When Cd1 I6 Tl4 [P4/mnc] is calculated with SCAN, the average volume per atom is 38 Å³ per atom. As measured, it has a volume of 37.20 Å³/atom (293 K, diffraction).